Calculated properties

Q: What does PBE give for Ni2GeSi in P21/m (under an applied pressure of 4 GPa)?
A: The density of states at the Fermi level is 0.257 states/eV per atom.

Task: estimate the PBEsol result for Co3NiCu4 in C2 (-1% (100) biaxial strain).
Answer: density of states within about 0.2 eV of the Fermi level 1.033 states/eV per atom, spin polarisation near the Fermi level -67.96 %, largest spin moment on one atom 1.555 μB, energy relative to the unstrained cell 2.929 meV/atom and mean in-plane stress, positive in tension -4.285 GPa

Task: estimate the RPBE result for NaCuSn in P63/mmc.
Answer: density of states within about 0.2 eV of the Fermi level 0.374 states/eV per atom

Q: What does PBEsol give for a sheet of WMoSe4 (+2% biaxial strain in its plane)?
A: The ionization energy is 5.43 eV.

Task: estimate the PBE result for ScN in Fm-3m.
Answer: bulk modulus 199 GPa
Measurements on it find a bulk modulus of 221 GPa (powder, synchrotron XRD in a diamond anvil cell to 53.9 GPa).

Q: What does HSE06 give for AgAuS in Cmcm?
A: The calculated band gap is 0.85 eV.

Q: What does MACE-MPA-0 (machine-learned potential) give for spinel MgRh2O4?
A: The volume is 11.6 Å³/atom.
Experiment gives it a volume of 11.08 Å³/atom (diffraction).

Q: What does PBEsol give for MoSi2-type Au2Al (uniaxial strain ε = -3% along [001]) (remark: without LO-TO splitting)?
A: The top optical phonon is 201 cm-1.

Q: What does PET-OMat-S+D3(BJ) (machine-learned potential) give for Te-I (under an applied pressure of 3 GPa)?
A: The volume is 29.9 Å³/atom.
In the lab, Te (P3121) at ambient pressure shows a volume of 33.94 Å³/atom (diffraction).

Q: What does PBE give for rutile GeO2 in P42/mnm?
A: The volume is 10.0 Å³/atom.
As measured, GeO2 (P42/mnm) has a volume of 9.20 Å³/atom (diffraction).

Task: estimate the PBE+U result for Gd2CuGa3 in P63/mmc.
Answer: largest spin moment on one atom 7.050 μB

Q: What does PBE+D3(BJ) give for Bi3AlO6 in R3 (+3% biaxial strain in the (0001) plane)?
A: The calculated smallest direct gap is 2.303 eV.

Q: What does PET-OMAD-S (machine-learned potential) give for ZrMoC2 in P4/mmm (-1.5% (001) biaxial strain)?
A: The energy relative to the unstrained cell is 10.08 meV/atom and the mean in-plane stress, positive in tension is -9.850 GPa.

Q: What does r²SCAN give for cubic LuH2?
A: The volume is 10.5 Å³/atom.
As measured, it has a volume of 10.62 Å³/atom (diffraction).

Q: What does PBEsol give for hcp Cu (-1.2% (11-20) biaxial strain) (remark: without LO-TO splitting)?
A: The top optical phonon is 275 cm-1.

Task: estimate the PBE+U result for MnCoOS in Cm.
Answer: net moment 0.00 μB/atom